At the DFT (PBE) level, NdCo2Pb2 in #129 shows a lattice constant a of 4.631 Å and a lattice constant c of 10.03 Å.
At the DFT (PBE) level, LiNiAl2 in #225 (at 8 GPa) shows a lattice constant a of 5.758 Å, a density of 4.162 g/cm³, a mean distance to the nearest neighbour of 2.493 Å, a shortest distance from Ni to its first shell of neighbours of 2.493 Å, a longest distance from Ni to its first shell of neighbours of 2.493 Å and a change in volume of -6.479 %.
According to DFT (PBEsol), KSrFe4As4 in C2/m (+0.5% uniaxial strain along [001]) (remark: doubtful) has a lattice constant a of 12.80 Å.
According to PBE+D3(BJ), SnSSe in #8 (+2.4% biaxial strain in the (100) plane) has a lattice constant a of 13.35 Å, a lattice constant b of 3.849 Å, a lattice constant c of 8.965 Å, a density of 5.144 g/cm³, a mean distance to the nearest neighbour of 2.626 Å and a shortest distance from Sn to its first shell of neighbours of 2.567 Å.
At the DFT (PBEsol) level, NiAl7 in #12 (-0.75% biaxial strain in the (001) plane) shows a lattice constant a of 17.78 Å, a lattice constant b of 2.800 Å, a lattice constant c of 4.797 Å, a density of 3.452 g/cm³, a mean distance to the nearest neighbour of 2.658 Å and a shortest distance from Ni to its first shell of neighbours of 2.567 Å.
At the DFT (PBEsol) level, InGaP2 in #31 shows a lattice constant a of 3.988 Å, a lattice constant b of 8.019 Å, a lattice constant c of 5.651 Å, a density of 4.530 g/cm³ and a mean distance to the nearest neighbour of 2.396 Å.
At the DFT (PBEsol) level, Ga4PAs3 in #6 (at 2 GPa) shows a lattice constant a of 6.455 Å, a lattice constant b of 3.916 Å, a lattice constant c of 6.778 Å, a density of 5.181 g/cm³, a mean distance to the nearest neighbour of 2.383 Å and a shortest distance from As to its first shell of neighbours of 2.410 Å.
According to DFT (PBE), cubic double perovskite Ba2BiSbO6 (+1% uniaxial strain along [111]) has a lattice constant a of 8.684 Å, a density of 7.115 g/cm³, a mean distance to the nearest neighbour of 2.260 Å, a shortest distance from Sb to its first shell of neighbours of 2.023 Å, a longest distance from Sb to its first shell of neighbours of 2.023 Å and a mean transverse strain of -0.328 %. As measured, unstrained Ba2BiSbO6 (Fm-3m) has a = 8.579 Å (diffraction).
According to DFT (PBEsol), Si2CGe in #31 (-0.75% biaxial strain in the (001) plane) has a lattice constant a of 3.274 Å, a lattice constant b of 6.351 Å, a lattice constant c of 5.594 Å, a density of 4.021 g/cm³, a mean distance to the nearest neighbour of 2.023 Å and a shortest distance from C to its first shell of neighbours of 1.911 Å.
At the DFT (PBEsol) level, Co2NiAgAl4 in #47 (-0.5% uniaxial strain along [100]) shows a lattice constant a of 2.863 Å, a lattice constant b of 5.783 Å, a lattice constant c of 6.045 Å, a density of 6.510 g/cm³, a mean distance to the nearest neighbour of 2.478 Å and a shortest distance from Al to its first shell of neighbours of 2.418 Å.
At the rev-vdW-DF2 level, Ge4SSe2Te in #6 shows a lattice constant a of 4.450 Å, a lattice constant b of 3.919 Å, a lattice constant c of 11.07 Å, a density of 5.231 g/cm³, a mean distance to the nearest neighbour of 2.560 Å and a β of the conventional cell of 90.64 °.
According to rVV10, CuH4CoO4 in #2 (+0.8% uniaxial strain along [100]) has a lattice constant a of 3.329 Å, a lattice constant b of 4.600 Å, a lattice constant c of 5.482 Å, a density of 3.807 g/cm³, a mean distance to the nearest neighbour of 1.188 Å and a shortest distance from Cu to its first shell of neighbours of 1.997 Å.
According to DFT (PBE), Zn2InAl3O8 in Cm (-4.5% biaxial strain in the (100) plane) has a lattice constant a of 17.80 Å, a lattice constant b of 3.037 Å, a lattice constant c of 5.297 Å, a density of 5.301 g/cm³, a mean distance to the nearest neighbour of 1.898 Å and a shortest distance from Al to its first shell of neighbours of 1.747 Å.
At the rVV10 level, W4SeTe7 in #6 shows a lattice constant a of 6.173 Å, a lattice constant b of 3.565 Å, a lattice constant c of 14.18 Å, a density of 9.088 g/cm³, a mean distance to the nearest neighbour of 2.720 Å and a β of the conventional cell of 90.03 °.
At the DFT (PBEsol) level, CuAl4 in Ccce (at 7.5 GPa) shows a lattice constant a of 5.372 Å, a lattice constant b of 10.60 Å, a lattice constant c of 5.373 Å, a density of 3.723 g/cm³, a mean distance to the nearest neighbour of 2.386 Å and a shortest distance from Al to its first shell of neighbours of 2.386 Å.
According to r2SCAN meta-GGA, CaCO3 in #62 (+0.8% biaxial strain in the (001) plane) has a lattice constant a of 6.654 Å, a lattice constant b of 8.585 Å, a lattice constant c of 4.388 Å, a density of 2.652 g/cm³, a mean distance to the nearest neighbour of 1.506 Å and a shortest distance from O to its first shell of neighbours of 1.283 Å. In the lab, CaCO3 (Pnma) shows a = 5.742, b = 4.963, c = 7.968 Å (diffraction, on the paper's own axes). In the lab, unstrained CaCO3 (aragonite, Pnma) shows a density of 2.95 g/cm³ (from specific gravity).
At the DFT (PBE) level, Li2MnNbO4 in #74 (-0.75% biaxial strain in the (010) plane) shows a lattice constant a of 5.825 Å, a lattice constant b of 6.189 Å, a lattice constant c of 8.891 Å, a density of 4.678 g/cm³, a mean distance to the nearest neighbour of 2.082 Å and a shortest distance from O to its first shell of neighbours of 2.011 Å.
According to DFT (PBE), Pd3Nb2S8 in Pbam (-2.25% biaxial strain in the (001) plane) has a lattice constant a of 10.55 Å, a lattice constant b of 14.57 Å, a lattice constant c of 3.495 Å, a density of 4.707 g/cm³, a mean distance to the nearest neighbour of 2.369 Å and a shortest distance from Pd to its first shell of neighbours of 2.332 Å.
According to DFT (PBE), Co2NiSi6 in #164 has a lattice constant a of 3.791 Å, a lattice constant c of 9.350 Å, a density of 4.923 g/cm³ and a mean distance to the nearest neighbour of 2.304 Å.
According to DFT (PBE), Hf5CN4 in #12 (-1.5% uniaxial strain along [010]) has a lattice constant a of 10.75 Å, a lattice constant b of 3.175 Å, a lattice constant c of 7.935 Å, a density of 13.56 g/cm³, a mean distance to the nearest neighbour of 2.252 Å and a shortest distance from Hf to its first shell of neighbours of 2.247 Å.
At the DFT (PBEsol) level, CrB4 in Immm shows a lattice constant a of 2.829 Å, a lattice constant b of 4.709 Å, a lattice constant c of 5.463 Å, a density of 4.346 g/cm³ and a mean distance to the nearest neighbour of 1.795 Å. In experiments on CrB4 (Immm), a = 2.872, b = 4.748, c = 5.486 Å (293 K, diffraction, on the paper's own axes). In experiments on CrB4 (Pnnm), the density is 4.25 g/cm³ (theoretical density).
According to PBE+U, HgCr2O5 in #63 has a lattice constant a of 3.471 Å, a lattice constant b of 11.07 Å and a lattice constant c of 12.19 Å.
According to DFT (PBE), Mg2ZnO3 in P-3m1 has a lattice constant a of 3.028 Å, a lattice constant c of 7.395 Å, a density of 4.581 g/cm³ and a mean distance to the nearest neighbour of 2.128 Å.
According to DFT (PBE), YCr6Ga4Al2 in Immm has a lattice constant a of 5.064 Å, a lattice constant b of 8.681 Å and a lattice constant c of 8.719 Å.
At the DFT (PBE) level, TaNb4N5 in #166 (at 12 GPa) shows a lattice constant a of 3.095 Å, a lattice constant c of 37.68 Å, a density of 9.927 g/cm³, a mean distance to the nearest neighbour of 2.177 Å, a shortest distance from Ta to its first shell of neighbours of 2.165 Å and a longest distance from Ta to its first shell of neighbours of 2.165 Å.
According to DFT (PBEsol), HfTi3C2N2 in #25 has a lattice constant a of 3.074 Å, a lattice constant b of 4.318 Å, a lattice constant c of 6.158 Å, a density of 7.601 g/cm³, a mean distance to the nearest neighbour of 2.139 Å and a shortest distance from C to its first shell of neighbours of 2.116 Å.
According to PBE+U, Gd3CrSb5 in #193 has a lattice constant a of 9.241 Å and a lattice constant c of 6.302 Å.
At the DFT (PBE) level, Ba4HfZrTi2O12 in #38 shows a lattice constant a of 8.166 Å, a lattice constant b of 8.265 Å, a lattice constant c of 8.416 Å, a density of 6.472 g/cm³ and a mean distance to the nearest neighbour of 2.149 Å.
According to DFT (PBEsol), CuScO2 in #187 (at 5 GPa) has a lattice constant a of 3.575 Å, a lattice constant c of 4.216 Å, a density of 5.000 g/cm³, a mean distance to the nearest neighbour of 2.064 Å, a shortest distance from Sc to its first shell of neighbours of 2.064 Å and a longest distance from Sc to its first shell of neighbours of 2.108 Å.
At the DFT (PBE) level, Ba4GaTaO8 in #12 shows a lattice constant a of 14.06 Å, a lattice constant b of 4.091 Å, a lattice constant c of 8.316 Å, a density of 6.745 g/cm³, a mean distance to the nearest neighbour of 2.230 Å and a β of the conventional cell of 107.2 °.
According to DFT (PBE), SnSiC2 in P-4m2 (+0.8% biaxial strain in the (001) plane) has a lattice constant a of 3.353 Å, a lattice constant c of 4.731 Å, a density of 5.331 g/cm³, a mean distance to the nearest neighbour of 2.003 Å, a shortest distance from Si to its first shell of neighbours of 1.948 Å and a longest distance from Si to its first shell of neighbours of 1.948 Å.
At the r2SCAN meta-GGA level, YB6 in #221 (+2.25% biaxial strain in the (111) plane) shows a lattice constant a of 4.117 Å, a density of 3.664 g/cm³, a mean distance to the nearest neighbour of 1.823 Å, a shortest distance from Y to its first shell of neighbours of 2.919 Å, a longest distance from Y to its first shell of neighbours of 3.069 Å and a strain normal to the (111) plane of -2.591 %. In the lab, unstrained YB6 (CaB6 type, Pm-3m) shows a = 4.08 Å. In the lab, unstrained YB6 (cubic, Pm-3m) shows a density of 3.72 g/cm³.